OFR2 predicts that W on the Nb site (WNb) in Y-Nb-Al compound YNb₂Al₄ in I4/mmm, no. 139 (1/8 substitution) has an electronic DOS in a window of about ±0.4 eV centered on the Fermi energy of 0.519 states/eV per atom.

v2-sregTM predicts that the (001) surface of α-cristobalite BeF2 in P41212 (6.6 Å film) has a VBM depth below vacuum of 9.5 eV.

LDA gives the (001) surface of FeB4 in Pnnm (9.0 Å film) an electronic DOS in a window of about ±0.2 eV centered on the Fermi energy of 0.267 states/eV per atom, a spin polarization near the Fermi level of -8.29 % and a maximum site-projected spin moment of 0.889 μB.

Measurements on Cr (Im-3m) find a volume of 11.99 Å³/atom (diffraction). ADP (force field) predicts that alpha-Cr has a volume of 12 Å³ per atom.

r2SCAN-L predicts that the Zr-Mn-In compound Zr₆MnIn₂ in P6̄2m, no. 189 has a ΔHf of -0.2 eV/atom.

r2SCAN+rVV10 predicts that the (010) surface of GaAlS2Se in Cm (9.3 Å film) (remark: doubtful: the cells may differ in a second way, such as a distortion that only some of them made, so their differences needn't come from the stated change) has a CBM depth below vacuum of 3.8 eV.

GGA-PBEsol predicts that strontium manganese nickel germanide (SrMnNiGe₂) in I4̄m2, no. 119 has a ΔHf of -0.4 eV/atom.

BEEF-vdW predicts that Sc10FeRu in P-1 has a ΔHf of -0.1 eV/atom.

GGA-PBEsol predicts that Ra on the Cs site (RaCs) in cesium zinc arsenide (CsZn₄As₃) in P4/mmm, no. 123 (1/4 substitution) has an electronic DOS in a window of about ±0.4 eV centered on the Fermi energy of 0.098 states/eV per atom.

LDA gives the vacancy-ordered double perovskite Rb₂HfCl₆ (111) surface (17.5-Å-thick slab) (remark: doubtful: it includes the strain energy of another functional's geometry) a surface energy per unit area of 0.1 J/m^2.

GGA-PBEsol predicts that a neutral H interstitial in CsHgAlF6 in P312 (27-atom cell, from the pure elements) has a defect formation energy of 0.3 eV.

HSE06 gives a neutral Ni vacancy (VNi) (site 2 of 2) in nickel lead platinum oxide (Ni₂PbPtO₆) in R3, no. 146 (supercell size: 40 atoms) an electronic DOS in a window of about ±0.4 eV centered on the Fermi energy of 0.123 states/eV per atom, a spin polarization near the Fermi level of -54.98 %, a net spin magnetisation per cell of 0.473 μB and a maximum site-projected spin moment of 1.695 μB.